We ran r²SCAN+rVV10 on Mn3VSe8 (P-3m1) and found that its calculated band gap is 0.00 eV. When LaNbO4 (I4_1/amd, tetragonal) is calculated with WC, the calculated band gap is 4.04 eV. Measurements on LaNbO4 (monoclinic fergusonite, C2/c) find a band gap of 4.35 eV (powder, UV-vis diffuse reflectance). We ran r²SCAN-L on Y6C2NO3 (C2/m) (at 4 GPa) and found that its calculated band gap is 0.00 eV. We ran evGW@r²SCAN on ZrPdSn (F-43m, cubic) (under biaxial strain of +2% in the (111) plane) and found that its calculated band gap is 0.63 eV. We ran HSE06 on Al2BiSe (R-3m, rhombohedral) and found that its calculated band gap is 0.00 eV. We ran HSE06 on ordered CaS0.25Se0.75 (P4/mmm, tetragonal) (in the unit cell of Sr4SSe3) and found that its calculated band gap is 3.42 eV. We ran HSE06 on CoPdNi2 (R3m, rhombohedral) and found that its calculated band gap is 0.00 eV. We ran HSE06 on Li2MnSnSe4 (I-4) (+1.5% biaxial strain in the (001) plane) and found that its calculated band gap is 2.57 eV. Experiment gives unstrained Li2MnSnSe4 (orthorhombic) a band gap of 2.03 eV. When Cs2Cd2SnTe4 (C2/m, monoclinic) (under uniaxial strain of -1% in the [100] direction) is calculated with HSE06, the calculated band gap is 1.56 eV. We ran B1WC on BaSnSSe (Pmm2, orthorhombic) and found that its calculated band gap is 1.03 eV. When rock-salt LiCl (Fm-3m, cubic) is calculated with GW (G₀W₀@PBE), the calculated band gap is 9.29 eV. Experiment gives it a band gap of 9.4 eV (rock salt, mostly low-temperature values). When Bi2AsN (P4/mmm, tetragonal) (in the unit cell of Y2AsN) is calculated with WC, the calculated band gap is 0.00 eV. We ran LDA on CoSb2 (I4/mcm, tetragonal) and found that its calculated band gap is 0.00 eV. In the lab, CoSb2 (P21/c) shows a band gap of 0.17 eV (thermal gap). We ran HSE06 on Y2CN2O2 (P-3m1, trigonal) (under biaxial strain of +1.5% in the (0001) plane) and found that its calculated band gap is 5.02 eV. When NbRhCu4 (F-43m) (at 3 GPa) is calculated with r²SCAN+rVV10, the calculated band gap is 0.00 eV. When Mg2CuGaSe4 (I-42m, tetragonal) is calculated with r²SCAN+D3(BJ), the calculated band gap is 1.43 eV. When In2Ga3BAs6 (Pmm2, orthorhombic) is calculated with HSE06, the calculated band gap is 0.71 eV. We ran r2SCAN on AlZrTa (Cmme, orthorhombic) and found that its calculated band gap is 0.00 eV. We ran DD-r²SCANH on chalcopyrite MgSiAs2 (under biaxial strain of +1.6% in the (100) plane) and found that its calculated band gap is 2.04 eV. Measurements on unstrained MgSiAs2 (I-42d) find a band gap of 1.83 eV. When CsK2Br3 (I4/mmm) is calculated with PBEsol, the calculated band gap is 4.18 eV. When Sn3As2SeS5 (P1) is calculated with SOGGA, the calculated band gap is 0.00 eV. We ran HSE06 on Ag3AuSn2 (P-3m1, trigonal) (in the unit cell of Pd3AuSn2) and found that its calculated band gap is 0.00 eV. When hexagonal WC (P-6m2) (+2.4% uniaxial strain along [0001], other dimensions held) is calculated with HSE06, the calculated band gap is 0.00 eV. Experimentally, unstrained WC (P-6m2) has a band gap of 0 eV (a metal, no gap). When Li2GeTe3 (Imm2, orthorhombic) is calculated with LDA, the calculated band gap is 0.00 eV. We ran DD-r²SCANH on Cu2InGaO4 (P2/m, monoclinic) and found that its calculated band gap is 2.32 eV. We ran HSE06 on SrMoF6 (P312, trigonal) (under biaxial strain of +1.6% in the (11-20) plane) (remark: doubtful: the cells may differ in a second way, such as a distortion that only some of them made, so their differences needn't come from the stated change) and found that its calculated band gap is 2.34 eV. When H4SnP2F2 (C2/m, monoclinic) (under biaxial strain of -2% in the (001) plane) is calculated with LAK, the calculated band gap is 2.10 eV. When Ir7Rh (Fm-3m, cubic) is calculated with PBEsol+DMFT, the calculated band gap is 0.00 eV. When monoclinic AlNbO4 (C2/m) (+1% biaxial strain in the (001) plane) is calculated with revPBE0, the calculated band gap is 5.88 eV. We ran HSE06+D3(BJ) on NbReS3Se (P3m1, trigonal) and found that its calculated band gap is 0.00 eV. We ran TASK on Li3Lu2ScPt3Ge3 (Imm2, orthorhombic) and found that its calculated band gap is 0.97 eV. When MgCuZn2 (I-4m2, tetragonal) (in the unit cell of MgAgZn2) is calculated with WC, the calculated band gap is 0.00 eV.